Cs2BaThSe4 [P2/m]
functional: r²SCAN+rVV10 shifted to the HSE06 gap
refractive index at 589 nm (at 38° from c): 2.25
refractive index at 589 nm (along b): 2.35
refractive index at 589 nm (at 21° from a): 2.38

Rh6IrZn [C2/m]
functional: r2SCAN meta-GGA
interband ε2 (3 eV): 16
interband ε2 (5 eV): 4.8

C₂₀H₁₇N₃O₃ [P1, #1]
functional: r²SCAN+SOC
valence spin splitting: 0.00 meV
conduction spin splitting: 0.00 meV

C54-titanium disilicide
functional: r2SCAN meta-GGA
volume: 14.0 Å³/atom
measured: volume = 14.14 Å³/atom (diffraction)